[GGA-PBEsol] KLaZr2O6 in Amm2: heat of formation = -3.3 eV per atom
[r²SCAN] FeCo2Si in Pm-3m (remark: doubtful: it includes the strain energy of another functional's geometry): heat of formation = -0.3 eV per atom; vs experimental value: FeCo2Si (Fm-3m): formation enthalpy = -154 kJ/mol (powder, 298 K, high-temperature direct synthesis calorimetry)